DFT results

crystal; symmetry; case; theory; result; experiment
NaCd2InS4; #8; with the lattice vectors of AgCd2InS4; GGA-PBEsol; "absorption edge at α = 10 μm⁻¹ 2.843 eV; reflectance at 589 nm 20.15 %; real refractive index (589 nm) 2.613; Im(ñ) at 589 nm 0.191; real refractive index (193 nm) 2.169; Im(ñ) at 193 nm 1.639"; -
K2Au2TiTe4; #21; -; HSE06; "absorption edge at α = 10 μm⁻¹ 1.877 eV; reflectance at 589 nm 36.11 %; real refractive index (589 nm) 3.714; Im(ñ) at 589 nm 1.016; real refractive index (193 nm) 2.000; Im(ñ) at 193 nm 1.422"; -
CdHfF6; #123; P4/mmm configuration, 33% heteroatomic pairs; HSE06; "absorption edge at α = 10 μm⁻¹ 7.657 eV; reflectance at 589 nm 2.566 %; real refractive index (589 nm) 1.381; Im(ñ) at 589 nm 0.000; real refractive index (193 nm) 1.515; Im(ñ) at 193 nm 0.022"; -
LaY5Sc2O12; #1; at p = 9 GPa; HSE06; "absorption edge at α = 10 μm⁻¹ 6.684 eV; reflectance at 589 nm 10.17 %; real refractive index (589 nm) 1.937; Im(ñ) at 589 nm 0.000; real refractive index (193 nm) 2.481; Im(ñ) at 193 nm 0.009"; -
MoTe2; #187; at p = 2 GPa; HSE06; "absorption edge at α = 10 μm⁻¹ 1.684 eV; reflectance at 589 nm 46.71 %; Im(ñ) at 589 nm 1.486; real refractive index (193 nm) 1.202; Im(ñ) at 193 nm 2.036"; MoTe2 (2H, P63/mmc) at ambient pressure: refractive index 4.84 (at 1550 nm, in the basal plane, spectroscopic ellipsometry)
Ga2PN; Amm2; -; r²SCAN; "absorption edge at α = 10 μm⁻¹ 2.178 eV; reflectance at 589 nm 28.60 %; real refractive index (589 nm) 3.234; Im(ñ) at 589 nm 0.438; real refractive index (193 nm) 1.844; Im(ñ) at 193 nm 2.145"; -
Ba2MgSeO6; #225; (001)-plane biaxial strain: +2.4%; revTPSS; "absorption edge at α = 10 μm⁻¹ 5.428 eV; reflectance at 589 nm 14.46 %; real refractive index (589 nm) 2.200; Im(ñ) at 589 nm 0.220; real refractive index (193 nm) 2.398; Im(ñ) at 193 nm 0.409"; -
Ga2AlN2P; #44; +1% equibiaxial strain in (010), other strain components zero; GGA-PBEsol; "absorption edge at α = 10 μm⁻¹ 2.849 eV; reflectance at 589 nm 26.20 %; real refractive index (589 nm) 3.084; Im(ñ) at 589 nm 0.188; real refractive index (193 nm) 2.413; Im(ñ) at 193 nm 2.252"; -
HfZrSi2C4; #156; (0001)-plane biaxial strain: +4.5%; GGA-PBEsol; "absorption edge at α = 10 μm⁻¹ 1.188 eV; reflectance at 589 nm 31.57 %; real refractive index (589 nm) 3.415; Im(ñ) at 589 nm 0.687; real refractive index (193 nm) 1.880; Im(ñ) at 193 nm 2.459"; -
Li8SnGeO8; Amm2; +4.5% shear strain between [010] and [001]; GGA-PBEsol; "absorption edge at α = 10 μm⁻¹ 3.919 eV; reflectance at 589 nm 9.565 %; real refractive index (589 nm) 1.895; Im(ñ) at 589 nm 0.000; real refractive index (193 nm) 2.138; Im(ñ) at 193 nm 0.497"; -
MgC2; #136; +1.6% equibiaxial strain in (001), other strain components zero; LDA; "absorption edge at α = 10 μm⁻¹ 4.505 eV; reflectance at 589 nm 15.72 %; real refractive index (589 nm) 2.314; Im(ñ) at 589 nm 0.000; real refractive index (193 nm) 1.728; Im(ñ) at 193 nm 2.003"; -
TiZrO4; C2/m; +3% uniaxial strain along [001]; GGA-PBEsol; "absorption edge at α = 10 μm⁻¹ 3.477 eV; reflectance at 589 nm 17.90 %; real refractive index (589 nm) 2.467; Im(ñ) at 589 nm 0.000; real refractive index (193 nm) 1.997; Im(ñ) at 193 nm 1.166"; TiZrO4 (Pbcn): refractive index 2.2 (film, at 500 nm)
InNbP2O8; C2/m; at 9 GPa; r²SCAN; "absorption edge at α = 10 μm⁻¹ 0.785 eV; real refractive index (193 nm) 1.670; Im(ñ) at 193 nm 0.750"; -
BaLi4Sb2; #166; +6.75% shear deformation between [0001] and [11-20]; GGA-PBEsol; "absorption edge at α = 10 μm⁻¹ 1.476 eV; reflectance at 589 nm 38.87 %; real refractive index (589 nm) 3.752; Im(ñ) at 589 nm 1.404; real refractive index (193 nm) 0.821; Im(ñ) at 193 nm 1.795"; -
Sr3MoO6; #12; at p = 10 GPa; CAM-B3LYP; "absorption edge at α = 10 μm⁻¹ 7.358 eV; reflectance at 589 nm 9.453 %; real refractive index (589 nm) 1.888; Im(ñ) at 589 nm 0.000; real refractive index (193 nm) 2.231; Im(ñ) at 193 nm 0.000"; -
Mg2PbZnTe4; #6; under uniaxial strain of +1.5% in the [100] direction; evGW0@r²SCAN; "absorption edge at α = 10 μm⁻¹ 2.849 eV; reflectance at 589 nm 23.77 %; real refractive index (589 nm) 2.903; Im(ñ) at 589 nm 0.000; real refractive index (193 nm) 1.925; Im(ñ) at 193 nm 2.085"; -